Computed values

We ran rev-vdW-DF2 on vacancy-ordered double perovskite Cs2TeBr6 and found that its computed bandgap energy is 1.9 eV. Experimentally, Cs2TeBr6 (Fm-3m) has an optical gap of 2.68 eV (powder, UV-visible absorption). We ran r2SCAN+rVV10 on Fe5S12 in P-1 (no spin) and found that its average volume per atom is 14 Å³/atom. We ran PBE on the La-Cu compound LaCu2 in P6/mmm and found that its magnetization M is 0.0 μB/atom. We ran HSE06 on InAlS3 (indium aluminum sulfide) in Cc and found that its computed minimum direct band gap is 3.39 eV. When GaAlS3 (gallium aluminum sulfide) in Cc is calculated with HSE06, the computed minimum direct band gap is 3.43 eV. We ran r2SCAN+rVV10 on hexagonal Mg3BN3 and found that its ΔEf is -1.1 eV per atom. When KPbBiF6 in P-6 is calculated with r2SCAN, the density ρ is 6.89 g/cc and the signed distance to the hull of all other phases (positive above) is 10 meV per atom. We ran HSE06 defect energies in mass action on GaSe grown at 600 °C (anion share 1) with Cd at a doping level of 10^17.5 cm⁻³ and found that its log₁₀ of the hole density in cm⁻³ is 16.04. When delafossite CuGaO2 is calculated with DD-r2SCANH with spin-orbit coupling, the computed bandgap energy is 2.9 eV. As measured, CuGaO2 (R-3m) has a band gap of 2.55 eV (powder, optical absorption). When Si: the Si(001) surface with 1 N, 1 O and 1 Si added, structure aa0050 is calculated with PBEsol, the E_rel (start = 0) is -1.25 eV. When LaLuBr2F4 in R3m is calculated with r2SCAN+D3, the magnetization M is 0.0 μB/atom. We ran r2SCAN on Li4AsCl in I41/amd and found that its ΔEf is -1.2 eV per atom.